Calculated properties

Mo2AlCsO8 (P-3m1) by r2SCAN shifted to the HSE06 gap => refractive index at long wavelengths 1.81, electronic permittivity 3.26, refractive index at 589 nm 1.84, birefringence at long wavelengths 0.030, birefringence at 589 nm 0.031, Abbe number 31
CrCoCuF6 (P-31c) by r2SCAN+U shifted to the HSE06 gap => refractive index at long wavelengths 1.83, electronic permittivity 3.35, refractive index at 589 nm 2.16, birefringence at long wavelengths 0.006, birefringence at 589 nm 0.045, onset of direct absorption at 1 per μm 2.44 eV
BaNbO2N (P4mm) by r2SCAN shifted to the HSE06 gap => refractive index at long wavelengths 2.28, electronic permittivity 5.19, refractive index at 589 nm 2.35, birefringence at long wavelengths 0.233, birefringence at 589 nm 0.254, Abbe number 23
HoAgS2 (P41212) by r2SCAN shifted to the HSE06 gap => refractive index at long wavelengths 2.52, electronic permittivity 6.33, refractive index at 589 nm 2.68, birefringence at long wavelengths 0.053, birefringence at 589 nm 0.067, onset of direct absorption at 1 per μm 2.93 eV
Co3Cs2F8 (C2/m) by r2SCAN+U shifted to the HSE06 gap => refractive index at long wavelengths 1.49, electronic permittivity 2.23, refractive index at 589 nm 1.50, birefringence at long wavelengths 0.013, birefringence at 589 nm 0.013, Abbe number 72
PtLa6O12 (R-3) by r2SCAN shifted to the HSE06 gap => refractive index at long wavelengths 2.55, electronic permittivity 6.49, refractive index at 589 nm 2.54, birefringence at long wavelengths 0.223, birefringence at 589 nm 1.217, onset of direct absorption at 1 per μm 1.07 eV
AcCdIO6 (P312) by r2SCAN shifted to the HSE06 gap => refractive index at long wavelengths 1.86, electronic permittivity 3.45, refractive index at 589 nm 1.89, birefringence at long wavelengths 0.028, birefringence at 589 nm 0.029, Abbe number 42
AcTlRb2F8 (P2/m) by r2SCAN shifted to the HSE06 gap => refractive index at long wavelengths 1.53, electronic permittivity 2.35, refractive index at 589 nm 1.55, birefringence at long wavelengths 0.042, birefringence at 589 nm 0.045, Abbe number 54
Al2CdTe2Se2 (P1) by r2SCAN+rVV10 shifted to the HSE06 gap => refractive index at long wavelengths 2.55, electronic permittivity 6.48, refractive index at 589 nm 2.74, birefringence at long wavelengths 0.038, birefringence at 589 nm 0.056, onset of direct absorption at 1 per μm 2.81 eV
Tl2Na2P2S6 (C2/m) by r2SCAN+rVV10 shifted to the HSE06 gap => refractive index at long wavelengths 2.29, electronic permittivity 5.27, refractive index at 589 nm 2.43, birefringence at long wavelengths 0.102, birefringence at 589 nm 0.161, onset of direct absorption at 1 per μm 3.03 eV
Zn6O11B3H (R3c) by r2SCAN shifted to the HSE06 gap => refractive index at long wavelengths 1.65, electronic permittivity 2.71, refractive index at 589 nm 1.67, birefringence at long wavelengths 0.047, birefringence at 589 nm 0.049, Abbe number 52
In2BaTe4 (P4/nbm) by r2SCAN+rVV10 shifted to the HSE06 gap => refractive index at long wavelengths 2.77, electronic permittivity 7.69, refractive index at 589 nm 3.21, birefringence at long wavelengths 0.276, birefringence at 589 nm 0.389, onset of direct absorption at 1 per μm 2.40 eV
AcCr(PO4)2 (P-3) by r2SCAN+U shifted to the HSE06 gap => refractive index at long wavelengths 1.77, electronic permittivity 3.12, refractive index at 589 nm 1.79, birefringence at long wavelengths 0.018, birefringence at 589 nm 0.019, Abbe number 58
Y2BaS4 (Pnma) by r2SCAN+rVV10 shifted to the HSE06 gap => refractive index at long wavelengths 2.33, electronic permittivity 5.43, refractive index at 589 nm 2.45, birefringence at long wavelengths 0.044, birefringence at 589 nm 0.055, onset of direct absorption at 1 per μm 3.44 eV
CeK2O3 (C2/m) by r2SCAN shifted to the HSE06 gap => refractive index at long wavelengths 1.86, electronic permittivity 3.45, refractive index at 589 nm 1.91, birefringence at long wavelengths 0.099, birefringence at 589 nm 0.117, Abbe number 24
NpCa2KO6 (R3) by r2SCAN shifted to the HSE06 gap + spin-orbit coupling => refractive index at long wavelengths 1.91, electronic permittivity 3.66, refractive index at 589 nm 1.97, birefringence at long wavelengths 0.023, birefringence at 589 nm 0.027, Abbe number 18
NaGaSn2Br6 (R3) by r2SCAN+rVV10 shifted to the HSE06 gap => refractive index at long wavelengths 2.17, electronic permittivity 4.71, refractive index at 589 nm 2.32, birefringence at long wavelengths 0.042, birefringence at 589 nm 0.057, Abbe number 9.4
Na4CeNp3S8 (R-3m) by r2SCAN shifted to the HSE06 gap => refractive index at long wavelengths 2.45, electronic permittivity 5.99, refractive index at 589 nm 2.76, birefringence at long wavelengths 0.418, birefringence at 589 nm 0.671, onset of direct absorption at 1 per μm 1.58 eV
TiRb3Cl4F2 (I4/mmm) by r2SCAN+U+rVV10 shifted to the HSE06 gap => refractive index at long wavelengths 1.59, electronic permittivity 2.51, refractive index at 589 nm 1.60, birefringence at long wavelengths 0.031, birefringence at 589 nm 0.035, Abbe number 47
CdYCsBr6 (P312) by r2SCAN+rVV10 shifted to the HSE06 gap => refractive index at long wavelengths 1.75, electronic permittivity 3.07, refractive index at 589 nm 1.79, birefringence at long wavelengths 0.012, birefringence at 589 nm 0.016, Abbe number 28
TcUCr2O8 (Cmmm) by r2SCAN+U shifted to the HSE06 gap => refractive index at long wavelengths 2.76, electronic permittivity 7.62, refractive index at 589 nm 3.27, birefringence at long wavelengths 0.394, birefringence at 589 nm 0.613, onset of direct absorption at 1 per μm 1.95 eV
ordered Ba3BiSb0.5As0.5 (P21/c) by r2SCAN+rVV10 shifted to the HSE06 gap => refractive index at long wavelengths 2.91, electronic permittivity 8.49, refractive index at 589 nm 3.89, birefringence at long wavelengths 0.097, birefringence at 589 nm 0.230, onset of direct absorption at 1 per μm 1.27 eV
rhombohedral Bi2Te3 (R-3m) by r2SCAN+rVV10 shifted to the HSE06 gap => refractive index at long wavelengths 4.97, electronic permittivity 24.7, refractive index at 589 nm 6.97, birefringence at long wavelengths 0.236, birefringence at 589 nm 0.561, onset of direct absorption at 1 per μm 1.09 eV; vs measured: refractive index 9.2, electronic permittivity 50 (single crystal, along c, infrared optics)
ThVO4Cl (C2/m) by r2SCAN shifted to the HSE06 gap => refractive index at long wavelengths 2.00, electronic permittivity 4.01, refractive index at 589 nm 2.06, birefringence at long wavelengths 0.162, birefringence at 589 nm 0.181, Abbe number 25
Ag2CaS2 (P-3m1) by r2SCAN shifted to the HSE06 gap => refractive index at long wavelengths 2.48, electronic permittivity 6.17, refractive index at 589 nm 2.77, birefringence at long wavelengths 0.084, birefringence at 589 nm 0.307, onset of direct absorption at 1 per μm 1.92 eV
MoPO4F (C2/m) by r2SCAN+U shifted to the HSE06 gap => refractive index at long wavelengths 1.86, electronic permittivity 3.47, refractive index at 589 nm 1.97, birefringence at long wavelengths 0.214, birefringence at 589 nm 0.298, onset of direct absorption at 1 per μm 2.22 eV
Li2CoGeS4 (Pc) by r2SCAN shifted to the HSE06 gap => refractive index at long wavelengths 2.15, electronic permittivity 4.64, refractive index at 589 nm 2.24, birefringence at long wavelengths 0.028, birefringence at 589 nm 0.037, Abbe number 17
GeAs4Se8 (F-43m) by r2SCAN+rVV10 shifted to the HSE06 gap => refractive index at long wavelengths 3.80, electronic permittivity 14.4, refractive index at 589 nm 4.61, onset of direct absorption at 1 per μm 1.50 eV, calculated onset above band gap 0.61 eV, onset of direct absorption at 10 per μm 1.75 eV
C22H16Ag4N14O12 (P-1) by r2SCAN+rVV10 shifted to the HSE06 gap => refractive index at long wavelengths 1.84, electronic permittivity 3.40, refractive index at 589 nm 1.89, birefringence at long wavelengths 0.341, birefringence at 589 nm 0.370, Abbe number 26
C9H12N2O3S (P-1) by r2SCAN+rVV10 shifted to the HSE06 gap => refractive index at long wavelengths 1.75, electronic permittivity 3.06, refractive index at 589 nm 1.80, birefringence at long wavelengths 0.402, birefringence at 589 nm 0.477, Abbe number 18
CrTl2LiF6 (Fm-3m) by r2SCAN+U shifted to the HSE06 gap => refractive index at long wavelengths 1.79, electronic permittivity 3.20, refractive index at 589 nm 1.82, Abbe number 39, onset of direct absorption at 1 per μm 4.80 eV, calculated onset above band gap 0.32 eV
Ba8As4OF2 (I4/mmm) by r2SCAN+rVV10 shifted to the HSE06 gap => refractive index at long wavelengths 2.62, electronic permittivity 6.86, refractive index at 589 nm 2.96, birefringence at long wavelengths 0.081, birefringence at 589 nm 0.012, onset of direct absorption at 1 per μm 1.46 eV